DFT results

DFT-r2SCAN run on Al2SiO5 (Pnnm, No. 58), (0 1 0) facet, outermost layer AlO2 (out of AlO4), subsurface a half layer of Si, 2 O (out of AlO4) and O, from the bulk band edges finished: ionization potential = 7.37 eV
r2SCAN+rVV10 with HSE06 band edges run on Sb2S3 (C2/m), S on Sb's site, site 4i at 0.13 0 0.49 finished: zero phonon line (hole capture at charge 0) = 0.81 eV, relaxation energy (hole capture at charge 0) = 0.69 eV, mean phonon energy (hole capture at charge 0) = 9 meV, lower bound on the Huang Rhys factor (hole capture at charge 0) = 75.9, classical barrier to nonradiative capture (hole capture at charge 0) = 0.01 eV
r2SCAN+rVV10 with HSE06 band edges run on Sn(PF6)F (P1, No. 1), Cl substituting for F (Cl_F), 1a (0.54, 0.92, 0.87) finished: unpaired electrons (charge +2) = 0.00, unpaired electrons (charge +1) = 1, unpaired electrons (charge 0) = 0.00
r2SCAN with HSE06 band edges run on Ba3Sn2 (P43212), Ga on Sn's site, in the growth that favours it most finished: formation energy with Fermi level in mid gap = 0.72 eV
DFT-r2SCAN run on NbSiP (P4/nmm, No. 129), (1 0 0) facet, outermost layer NbSiP, subsurface NbSiP finished: tensile surface stress averaged over directions = 0.7 N/m
r2SCAN with HSE06 band edges run on Ag2Al2Se3S (C2), Co on Al's site (remark: further charges may be stable) finished: unpaired electrons (charge 0) = 4, unpaired electrons (charge -1) = 3
r2SCAN with HSE06 band edges run on Li4CaB10O16(OH)4 (Pnc2, No. 30), antisite Li on the Ca sublattice (Li_Ca) (remark: further charges may be stable) finished: transition level above valence band (0/-1) = 1.97 eV, transition level below conduction band (0/-1) = 4.89 eV
DFT-r2SCAN run on HoCrB4 (Pbam), (010) surface, ending in 2 B over Ho finished: work function = 4.30 eV
DFT-r2SCAN run on YRu4Sn6 (I-42m, No. 121), neutral vacant Sn site (Va_Sn), Wyckoff position 8i (0.17, 0.17, 0.71), Sn-rich limit finished: unrelaxed formation energy = 3.80 eV, change of net moment = 0.0 μB
r2SCAN with HSE06 band edges run on half-Heusler VRuSb, Te substituting for Sb (Te_Sb) finished: transition level above valence band (+1/0) = 1.16 eV, transition level below conduction band (+1/0) = 0.00 eV
r2SCAN with HSE06 band edges run on Sr2V2O7 (C2/m, No. 12), Cl substituting for O (Cl_O), 2c site (0, 0, 0.5) (remark: further charges may be stable) finished: zero phonon line (hole capture at charge 0) = 3.61 eV, relaxation energy (hole capture at charge 0) = 0.87 eV, mean phonon energy (hole capture at charge 0) = 83 meV, lower bound on the Huang Rhys factor (hole capture at charge 0) = 10.5, classical barrier to nonradiative capture (hole capture at charge 0) = 2.14 eV, emission peak if radiative (hole capture at charge 0) = 2.74 eV
r2SCAN+U run on double perovskite Ba2NiWO6, (1 0 0) facet, outermost layer a half layer of Ba, subsurface O, from the bulk band edges finished: ionization potential = 3.99 eV
r2SCAN+rVV10 with HSE06 band edges run on CdInAsS (R3m), Cd on In's site, in the growth that favours it most finished: formation energy with Fermi level in mid gap = 0.59 eV
r2SCAN with HSE06 band edges run on orthorhombic SrBi2Ta2O9 (Cmc21, No. 36), F substituting for O (F_O), 4a (0, 0.21, 0.48) finished: transition level above valence band (+1/0) = 3.75 eV, transition level below conduction band (+1/0) = 0.00 eV
DFT-r2SCAN run on wolframite InTaO4 (P2/c) finished: volume = 12.1 Å³/atom [expt.: volume 11.98 Å³/atom (diffraction)]
DFT-r2SCAN run on CrB-type NbB (Cmcm), B and Nb on each other's sites, charge: 0 (remark: ends as another defect, in which an exchanged atom lies far from the site that it was given) finished: energy to exchange two nearby atoms = 9.40 eV